Computed values

| Formula | Method | Lattice constant a [Å] | Lattice constant b [Å] | Lattice constant c [Å] | measured |
|---|---|---|---|---|---|
| perovskite HoCoO₃ | HSE06 | 5.374 | 7.315 | 5.101 | a = 5.416, b = 7.375, c = 5.144 Å (diffraction, on the paper's own axes) |